DFT results

a Pourbaix diagram (r²SCAN, with tabulated energies of ions and oxides) predicts that cubic MgO (magnesia) in Fm-3m, no. 225 (pH: 7) has a Pourbaix decomposition energy at pH 7 and 1.23 V of 0.39 eV/atom, a fraction of atoms, not counting oxygen and hydrogen, that pass into solution or the gas phase at pH 7 and a potential of 1.23 V of 100 % and a volume ratio of oxygen-containing solid products to the parent phase at pH 7 and 1.23 V of 0.0. r²SCAN gives monoclinic AlO₅SrTa in C2/c, no. 15 an E_f of -3.32 eV/atom. r²SCAN gives cubic AlIrReTa in F-43m, no. 216 an E_f of -0.67 eV/atom. r²SCAN predicts that rhombohedral La₇Sb₆ in R3, no. 146 (no spin) has a volume of 35.1 A^3/atom. r²SCAN predicts that the (20-21) face of hexagonal MnGe (manganese monogermanide) in P6₃/mmc, no. 194 has a surface formation energy of 1.29 J/m^2. r²SCAN predicts that rhombohedral Ca₄O₆Pd in R-3c, no. 167 has an elastic shear modulus of 61 GPa and a Young's modulus of 156 GPa. r²SCAN predicts that the (100) surface of Mn2FeRh4Sn in Pmmn has a surface formation energy of 1.95 J/m^2. r²SCAN predicts that Nd2O3 in Ia-3 has an elastic shear modulus of 52 GPa and a Young's modulus of 139 GPa. r²SCAN+rVV10 gives orthorhombic Ba₄MgO₈Te in Cmmm, no. 65 a net spin moment of 0.00 Bohr magnetons per atom. r²SCAN predicts that orthorhombic As₄Cs₄NiPt in Amm2, no. 38 has a net spin moment of 0.00 Bohr magnetons per atom. HSE06+D3 gives rhombohedral RbSSeY in R3m, no. 160 an E_f of -2.11 eV/atom. HSE06+D3 predicts that rhombohedral InAs (indium(III) arsenide) in R3m, no. 160 has a net spin moment of 0.00 Bohr magnetons per atom.